K2Zr2O5 (Pnna): theory against experiment

Density. In the lab it is 4.08 g/cm³ (β, single crystal, X-ray density). Calculations give 4.1 g/cm³ with r2SCAN+U, 4.1 g/cm³ with DFT-r2SCAN and 4.16 g/cm³ with r2SCAN+rVV10.

Volume. Measurements give 15.36 Å³/atom (diffraction). Calculations give 15.12 Å³/atom with r2SCAN+rVV10, 15.32 Å³/atom with DFT-r2SCAN and 15.32 Å³/atom with r2SCAN+U.